Calculated properties

Formula  Space group  System  measured  Functional  Remark  Maximum zone-center phonon frequency (no LO-TO splitting) [cm-1]
cubic Ra2CdSeO6  Fm-3m  -  -  PBEsol  without LO-TO splitting  625
rhombohedral GaN (gallium nitride)  R3m  under biaxial strain of +0.8% in the (0001) plane  unstrained GaN (F-43m): highest zone-centre phonon 552 cm⁻¹  PBEsol  without LO-TO splitting  696
wurtzite GaP  -  pressure: 0.5 GPa  GaP (zinc blende, F-43m) at ambient pressure: highest zone-centre phonon 367 cm⁻¹ (Raman spectroscopy)  r2SCAN  without LO-TO splitting  378
rhombohedral NaZr2BiTe2 (sodium zirconium bismuth telluride)  R-3m  pressure: 3 GPa  -  PET-OMAD-S (machine-learned potential)  doubtful: it relaxed to a cell whose proportions differ from the given one's by over 8%; without LO-TO splitting  227
rhombohedral ZnPbPAs  R3m  -  -  r2SCAN  without LO-TO splitting  282
monoclinic WInO4 (tungsten indium oxide)  P2_1/c  uniaxial strain ∥ [100]: -1.2%  -  r2SCAN  without LO-TO splitting  749
tetragonal Sc2S (scandium sulfide)  P4/nmm  under biaxial strain of +0.75% in the (100) plane  -  PBEsol  without LO-TO splitting  369
trigonal CaAl2C2 (calcium aluminum carbide)  P-3m1  pressure: 4 GPa  -  PBEsol  without LO-TO splitting  618
monoclinic ordered ZnTe0.25S0.75  Pm  -  -  rVV10  without LO-TO splitting  312
triclinic H3BOF4  P-1  pressure: 1.5 GPa  -  PET-OMAD-S+D3(BJ) (machine-learned potential)  without LO-TO splitting  3103
orthorhombic FrCs3Br4 (francium cesium bromide)  Cmmm  under biaxial strain of -2.25% in the (010) plane  -  r2SCAN+D3(BJ)-ATM  without LO-TO splitting  93
trigonal AgCaScF6 (silver calcium scandium fluoride)  P3  -  -  PBEsol  without LO-TO splitting  425